DFT-PBE predicts that Pb substituting for In in InGaAl2O6 [R3] (1 in 4) has a lattice constant a of 5.082 Å, a lattice constant c of 13.79 Å, a mean distance from the doped site to its 6 nearest neighbours of 2.337 Å and a change in volume per atom of 1.519 %.
DFT-PBEsol gives Hf3Ge2 [P4/mbm, #127] a lattice constant a of 7.076 Å and a lattice constant c of 3.650 Å. In experiments on Hf3Ge2 (P4/mbm), a = 7.06, c = 3.72 Å (U3Si2 type).
DFT-PBE predicts that TaW [Cmmm] has a lattice constant a of 3.240 Å, a lattice constant b of 4.625 Å, a lattice constant c of 4.544 Å, a density of 17.79 g/cm³, a mean distance to the nearest neighbour of 2.790 Å and a shortest distance between two atoms of 2.790 Å.
DFT-PBEsol gives Sn substituting for Sb in a sheet of MnBiSbTe4 (1 in 4) a lattice constant a of 4.207 Å, a height between the outermost atoms of 10.71 Å, a mean distance from the doped site to its 6 nearest neighbours of 3.086 Å and a change in area per atom of -0.824 %.
DFT-PBEsol predicts that a Sn substitutional on Zr in HfZrSi2S2 [P4mm, #99] (site fraction 1/4) has a lattice constant a of 3.539 Å, a lattice constant c of 8.039 Å, a mean distance from the doped site to its 9 nearest neighbours of 2.827 Å and a change in volume per atom of 2.437 %.
DFT-PBE predicts that zinc-blende GaP has a lattice constant a of 5.508 Å, a density of 4.003 g/cm³, a mean distance to the nearest neighbour of 2.385 Å and a mean distance from Ga to its 4 nearest neighbours of 2.385 Å. As measured, it has a = 5.45 Å (300 K) and a density of 4.13 g/cm³ (zincblende, 300 K).
DFT-r2SCAN gives a Ta substitutional on W (site 3 of 3) in W3Mo2N5 [Cm, #8] (Ta doping level: 16.7%) a lattice constant a of 7.568 Å, a lattice constant b of 2.869 Å, a lattice constant c of 9.978 Å, a mean distance from the doped site to its 6 nearest neighbours of 2.181 Å and a change in volume per atom of 0.617 %.
r2SCAN+D3(BJ) gives CdI2-type CoO2 a lattice constant a of 2.782 Å, a lattice constant c of 4.278 Å, a density of 5.267 g/cm³, a mean distance to the nearest neighbour of 1.857 Å and a mean spacing of the layers of 4.278 Å. As measured, CoO2 (P-3m1) has a = 2.822, c = 4.29 Å (powder, in situ X-ray diffraction).